Measurements on LiAlSi (F-43m) find a volume of 17.38 Å³/atom (diffraction). Calculations on LiAlSi (Cmmm) with r2SCAN meta-GGA yield a cell volume per atom of 22.1 Å³ per atom.
With r2SCAN meta-GGA, we obtain for HoHg3 (P6_3/mmc) a cell volume per atom of 23.0 Å³ per atom.
With r2SCAN meta-GGA, we obtain for CrB3 (R-3m) a cell volume per atom of 7.4 Å³ per atom.
With r2SCAN+rVV10, we obtain for Cd4InGaAs2S4 (Cm) a cell volume per atom of 25.1 Å³ per atom.
With r2SCAN meta-GGA, we obtain for Sr4HgSi (Pmc2_1) a cell volume per atom of 35.6 Å³ per atom.
Calculations on HgSi2O5 (P4/ncc) with r2SCAN meta-GGA yield a cell volume per atom of 17.3 Å³ per atom.
With r2SCAN meta-GGA, we obtain for Ti4Ag9C3 (P-3m1) a cell volume per atom of 15.0 Å³ per atom.
In experiments on SrSiO3 (C2/c), the volume is 14.87 Å³/atom (293 K, diffraction). Calculations on delta-SrSiO3 with r2SCAN meta-GGA yield a cell volume per atom of 14.2 Å³ per atom.
Calculations on SrNiIn4 (Cmcm) with r2SCAN meta-GGA yield a cell volume per atom of 23.5 Å³ per atom.
With HSE06 hybrid DFT, we obtain for CsLu(SeO3)Br2 (P2_1/c) a cell volume per atom of 26.8 Å³ per atom.
Calculations on TiWN2 (P-6m2) with r2SCAN meta-GGA yield a cell volume per atom of 9.9 Å³ per atom.
Calculations on Ag2MgAl2Se5 (P2_1) with r2SCAN+rVV10 yield a cell volume per atom of 24.8 Å³ per atom.
Calculations on Y7O6F9 (P2/c) (without spin polarization) with r2SCAN meta-GGA yield a cell volume per atom of 13.2 Å³ per atom.
With HSE06 hybrid DFT, we obtain for ScCrTe3 (P6_322) a cell volume per atom of 28.0 Å³ per atom.
Measurements on LaAuO3 (Pbcm) find a volume of 15.02 Å³/atom (diffraction). With r2SCAN meta-GGA, we obtain for LaAuO3 (Pbcm) a cell volume per atom of 15.1 Å³ per atom.
With HSE06 hybrid DFT, we obtain for Ag2ZnSnO4 (P2/c) a cell volume per atom of 13.6 Å³ per atom.